Calculated properties

Crystal	Symmetry	Method	Average volume per atom [Å^3/atom]	measured
Mo	Im-3m, #229	revTPSS	16	volume 15.59 Å³/atom (diffraction)